Calculated properties

1. C2H2N6O4 [P21/c], at 4 GPa: r²SCAN+rVV10 calculated band gap 3.23 eV
2. CdP2 [Pna21], +2% biaxial strain in the (100) plane, other dimensions held: r2SCAN me* 0.54 mₑ
3. Ba3MgTa2S9 [P-3m1]: mBJ me* 0.37 mₑ
4. AgZnNbO4 [I-4], biaxial ε∥ = +1.5%, (001) plane: DSH calculated band gap 5.25 eV
5. Ti3NbMn4 [Fmmm]: PBEsol mean atomic volume 13.0 Å^3/atom
6. MnPtO4 [C2/m]: HSE06+D3(BJ) (remark: doubtful: it includes the strain energy of another functional's geometry) E_f -0.96 eV atom⁻¹
7. WZn6 [Fm-3m]: HSEsol mean atomic volume 15.7 Å^3/atom
8. Sb8S9 [R-3m]: optPBE-vdW mean atomic volume 26.5 Å^3/atom
9. Fe3B [Pnma]: TM average DOS within approximately ±0.4 eV of the Fermi level 0.821 states/eV per atom, spin polarisation of the electronic states near the Fermi level -10.93 %, largest atomic spin magnetic moment 2.239 μ_B
10. andalusite (Al2SiO5), applied [100]–[001] shear of +5.4%: r2SCAN ⟨dNN⟩ 1.697 Å, shortest Si nearest-neighbour distance 1.620 Å, maximum first-shell bond length around silicon 1.644 Å
11. beta-WC: SevenNet-l3i5 (machine-learned potential) (remark: without LO-TO splitting) top zone-centre optical mode 148 1/cm
12. NiGe2 [C2/m]: PET-OMat-S (machine-learned potential) mean atomic volume 15.5 Å^3/atom
13. HfCo3Si4 [Pm]: PBEsol mean atomic volume 13.2 Å^3/atom
14. Ti2RhNi8 [C2/m]: PBEsol lowest optical-branch frequency at the BZ center (negative for an imaginary mode) 137.9 1/cm
15. Ir3P2 [P-4m2]: PBEsol calculated band gap 0.00 eV
16. VIn3O6 [R3], spins alternating (0001) planes: HSE06 largest atomic spin magnetic moment 1.846 μ_B
17. KAgC2N2 [R-3m], ε_[1-100] = -3%, uniaxial: AM05 (remark: doubtful) me* 0.84 mₑ
18. Sn2GeTeSe3 [P1], P1 ordered phase, 46% dissimilar pairs: HSE06 (remark: doubtful: it includes the strain energy of another functional's geometry) E_f -0.23 eV atom⁻¹
19. V3MnGa2C2 [P-3m1], P-3m1 ordered phase, 17% dissimilar pairs: r2SCAN mean atomic volume 11.8 Å^3/atom
20. Cu2ZnGeS2Se2 [Fmm2]: HSE06 calculated band gap 1.17 eV [expt.: Cu2ZnGeS2Se2 (alloy, I-4): band gap = 1.69 eV (film, external quantum efficiency edge)]
21. SrCu2O2 [I41/amd], +1% biaxial strain in the (100) plane: PBEsol calculated band gap 1.74 eV [expt.: unstrained SrCu2O2 (I41/amd): band gap = 3.3 eV]
22. Mg2MoO5 [C2]: PBEsol reciprocal of the direction-averaged inverse hole effective mass 2.611 mₑ
23. Fe3GeO4 [I-42m], external pressure of 3 GPa: PBEsol (remark: not the ground state) mean atomic volume 12.3 Å^3/atom
24. Pb3CdSe4 [Amm2], external pressure of 4 GPa: GW (G0W0 from HSE06) calculated lowest direct bandgap 1.149 eV, optical transition energy (median) 3.353 eV
25. Ti3Si [Pm-3n]: MS-B86bl average DOS within approximately ±0.2 eV of the Fermi level 1.449 states/eV per atom
26. Zr2Mo2CrC5 [R3m], ε_[0001] = +1%, uniaxial: PBEsol calculated band gap 0.00 eV
27. Mg2Ni2Si3 [C2/m], external pressure of 2 GPa: WC average DOS within approximately ±0.2 eV of the Fermi level 0.291 states/eV per atom
28. NiAl3 [Pmmm], ε_biax = +1.6% in the (001) plane, all other strains zero: SCAN average DOS within approximately ±0.2 eV of the Fermi level 0.369 states/eV per atom, average Fermi velocity 8.148 10⁵ m/s, total energy per atom referenced to zero strain 6.069 meV/atom, direction-averaged in-plane stress σip (positive for tension) 4.271 GPa
29. InSnCrCl6 [P3]: r²SCAN+rVV10 E_f -1.32 eV atom⁻¹
30. AgZn5 [P4/mmm]: PBEsol (remark: without LO-TO splitting) top zone-centre optical mode 184 1/cm
31. PbZnO2 [P4mm]: LDA calculated lowest direct bandgap 1.174 eV
32. Sb2Si3S9 [P6_3/m], biaxial ε∥ = -2%, (0001) plane: PET-MAD-S 1.6+D3(BJ) (machine-learned potential) mean atomic volume 25.3 Å^3/atom